Calculated properties

## CdZn₂S₂Se (Imm2), (100) surface plane, 4.0 Å film
GLLB-SC results
calculated smallest direct gap: 4.060 eV

## CdZnTe₂ (I-42d), (110) surface plane, 8.9 Å film
PBEsol results
calculated smallest direct gap: 1.603 eV

## NaBiSSe (R3m)
r2SCAN+D4 results
calculated smallest direct gap: 1.846 eV

## BaLi₂GeS₄ (I-42m), (100) surface plane, 16.7 Å film
HSE06@PBE results
calculated smallest direct gap: 3.232 eV
experimental value: bulk BaLi2GeS4 (I-42m): band gap = 3.66 eV (powder)

## CsSbO₂ (C2/c)
LDA results
calculated smallest direct gap: 2.354 eV

## EuGe2-type strontium digermanide, (11-20) surface plane, 4.1 Å film
RPBE+D3 results
remark: doubtful: the gap is so narrow that the bands may be crossed or inverted
calculated smallest direct gap: 0.454 eV

## HfSSe (P2₁/m), isolated sheet, 1 layer
HSEsol results
calculated smallest direct gap: 1.470 eV

## PbSb2O6 (P-31m)
HSE06 results
calculated smallest direct gap: 3.536 eV

## 2H-aluminium nitride, (10-10) surface plane, 5.4 Å film
PBEsol results
calculated smallest direct gap: 2.645 eV
experimental value: bulk AlN (P63mc): band gap = 6.19 eV (7 K)

## Mg₄S₂SeTe (P3m1), (11-20) surface plane, 6.3 Å film
HSE06 results
calculated smallest direct gap: 3.461 eV

## 6H-zinc monosulfide, (10-10) surface plane, 11.1 Å film
HSE06@PBE results
calculated smallest direct gap: 1.996 eV
experimental value: bulk ZnS (6H, P63mc): band gap = 3.84 eV

## ScAlN₂ (P4/mmm), (110) surface plane, 19.3 Å film
HSE06 results
calculated smallest direct gap: 2.140 eV

## PtS₂ (platinum disulphide) (P-3m1), isolated sheet, 2 layers
HSE06 results
calculated smallest direct gap: 1.966 eV

## Zn₂CdS₃ (Cmc2₁)
PBEsol results
calculated smallest direct gap: 1.623 eV

## Ga3PSb2 (Imm2), (010) surface, 19.0 Å film
HSE06 results
remark: doubtful: the step to a band edge, which was taken from another method's bands, may not hold here
calculated smallest direct gap: 0.960 eV

## InGa₃P₄ (P3m1), (11-20) surface plane, 7.9 Å film
PBE results
calculated smallest direct gap: 1.844 eV

## AlGa₃N₄ (Cm), (010) surface plane, 4.7 Å film
HSEsol results
calculated smallest direct gap: 2.679 eV
experimental value: AlGa3N4 (alloy, P63mc): band gap = 3.95 eV (film, 106 nm, 300 K, spectroscopic ellipsometry)

## In₂CS (P3m1)
HSE06+D4 results
calculated smallest direct gap: 0.469 eV

## GaAlNP (P3m1), (11-20) surface plane, 3.5 Å film
PBEsol results
calculated smallest direct gap: 2.486 eV

## chalcopyrite magnesium germanium diarsenide, (110) surface plane, 6.3 Å film
HSE06 results
calculated smallest direct gap: 0.995 eV

## Sb₂S₃ (diantimony trisulfide) (R-3m)
LDA results
remark: doubtful: the gap is so narrow that the bands may be crossed or inverted
calculated smallest direct gap: 0.106 eV
experimental value: Sb2S3 (Pnma): smallest direct gap = 1.72 eV (single crystal, optical absorption)

## SiO₂ (silicon(IV) oxide), film, in (100) orientation,, about 8 Å thick, with S for the outermost O
HSE06@PBE results
calculated smallest direct gap: 2.570 eV

## pyrite-type magnesium difluoride, (001) surface plane, 10.0 Å film
PBE0@PBE results
calculated smallest direct gap: 8.443 eV
experimental value: bulk MgF2 (P42/mnm): band gap = 12.4 eV (reflectance)

## InGaAlP₃ (P3m1), (11-20) surface plane, 7.9 Å film
HSE03 results
calculated smallest direct gap: 2.105 eV